{"formula": "tetragonal Mg5Rh4Pt", "sg": "P4/mmm", "xc": "r2SCAN", "11 component of the elastic stiffness tensor in Voigt notation [GPa]": 191, "12 component of the elastic stiffness tensor in Voigt notation [GPa]": 100, "13 component of the elastic stiffness tensor in Voigt notation [GPa]": 98.0, "33 component of the elastic stiffness tensor in Voigt notation [GPa]": 197, "44 component of the elastic stiffness tensor in Voigt notation [GPa]": 81.6, "66 component of the elastic stiffness tensor in Voigt notation [GPa]": 81.0}
{"formula": "monoclinic Ag3NpS4", "sg": "P2/c", "case": "237Np nuclear gamma resonance (NGR) spectrum", "xc": "r2SCAN", "Np isomer shift δ (vs. NpAl2) [mm/s]": -3}
{"formula": "rhombohedral Sb2Se3", "measured": "Sb2Se3 (Pnma): Debye temperature 177.1 K (calorimetric, PPMS relaxation calorimetry)", "xc": "r2SCAN+rVV10", "B/G ratio": 1.61, "speed of longitudinal sound waves [km s⁻¹]": 3.33, "transverse wave speed cT [km s⁻¹]": 1.94, "Debye velocity [km s⁻¹]": 2.16, "TD [K]": 213, "κph,min [W/m·K]": 0.44}
{"formula": "orthorhombic Y2NiPt2", "sg": "Immm", "xc": "r2SCAN", "E_f [eV/atom]": -0.98}
{"formula": "Ba3Ga2Si2", "sg": "Immm", "xc": "r2SCAN", "average volume per atom [Å³ per atom]": 30.6}
{"formula": "tetragonal Sr2Ni3PtSb4", "sg": "P-4m2", "xc": "r2SCAN", "imaginary dielectric function ε2 (interband only) at 0.5 eV": 59, "imaginary dielectric function ε2 (interband only) at 0.75 eV": 41, "imaginary dielectric function ε2 (interband only) at 1 eV": 26, "imaginary dielectric function ε2 (interband only) at 1.25 eV": 20, "imaginary dielectric function ε2 (interband only) at 1.5 eV": 13, "imaginary dielectric function ε2 (interband only) at 2 eV": 8.9}
{"formula": "trigonal Ba3ScIr2O9", "sg": "P-3m1", "xc": "r2SCAN", "μ_0M_s [T]": 0.17, "electron spin polarisation at εF [%]": -100}
{"formula": "trigonal CaY3Pt8", "sg": "P3m1", "xc": "r2SCAN", "C_abs/V of a small sphere in water (400–700 nm) [μm²/μm³]": 14, "C_abs/V of a small sphere in water (700–1350 nm) [μm²/μm³]": 4.7}